Calculated properties

Task: estimate the vdW-DF-cx result for PtPb (P6_3/mmc).
Answer: volume 22.1 Å3/atom
In the lab, PtPb (P63/mmc) shows a volume of 21.49 Å³/atom (diffraction).